Computed values

BaPd4In2 (space group I4/mcm, no. 140) | r²SCAN | optical dielectric constant (real part, 633 nm) -4.4 | imaginary part of the dielectric function at 633 nm 14
zircon lutetium orthovanadate | r²SCAN | B/G ratio 2.60 | longitudinal acoustic velocity 6.02 km/s | transverse wave speed cT 3.04 km/s | mean sound velocity vm 3.41 km/s | θ_Debye 434 K | glass limit of κ_lat 1.2 W/(m K)
Rb4PaU3S12 (space group Im-3m) | r2SCAN+rVV10 | Vzz at the Rb nucleus 0.173 ×10²¹ V/m² | electric field gradient asymmetry η at the rubidium nucleus 0.00 | magnitude of CQ(Rb) 0.557 MHz | highest-frequency Rb NQR line 0.279 MHz | Vzz at the Pa nucleus 0.00 ×10²¹ V/m²
SrYZn10 (space group Pmmm, no. 47) | r²SCAN | spectral width of the hyperbolic regime 0.00 eV | mean ε2 over 800–2500 nm (interband only, no Drude term) 26
Tm2OS2 (space group P2_1/c, no. 14) | r²SCAN | elastic stiffness C44 56.6 GPa | elastic stiffness C55 43.7 GPa | elastic stiffness C66 64.2 GPa | elastic stiffness C15 -13.8 GPa | elastic stiffness C25 -1.8 GPa | elastic stiffness C35 -8.3 GPa
CuPd2S4 (space group Cmmm) | r²SCAN | bare conduction-electron plasma energy Ep 2.42 eV | lowest principal unscreened plasma frequency 0.77 eV | lowest plasmon energy 20.49 eV | solar absorptivity of the opaque material 45 % | VLT (10 nm film) 23 % | spectral width of the hyperbolic regime 0.41 eV
La4AsN2Te2 (space group C2/m, no. 12) | r2SCAN+rVV10 | compression modulus 53 GPa
Sr3SiH2 (space group Cmcm, no. 63) | r2SCAN+rVV10 | atomic volume 24.9 Å³ per atom
TlPbBiCl6 (space group P-31c, no. 163) | r2SCAN+rVV10 | me* 0.73 mₑ
Ni2PtSe6 (space group C2/m) | r2SCAN+rVV10 | colour parameter L* 80 | CIELAB red-green coordinate a* -2 | b* (CIELAB color) 2 | C* value in CIELAB color space 2
B2 YZn (space group Pm-3m, no. 221) | r²SCAN | elastic stiffness C11 99.6 GPa | elastic stiffness C12 48.7 GPa | elastic stiffness C44 48.9 GPa; vs measured: C11 = 94 GPa, C12 = 46.5 GPa (single crystal, single-crystal measurement), C44 = 47.3 GPa (single crystal, single-crystal measurement)
RbAtF (space group I4/mmm) | r2SCAN+rVV10 | me* in the ab plane 1.1 mₑ | c-axis electron effective mass 0.43 mₑ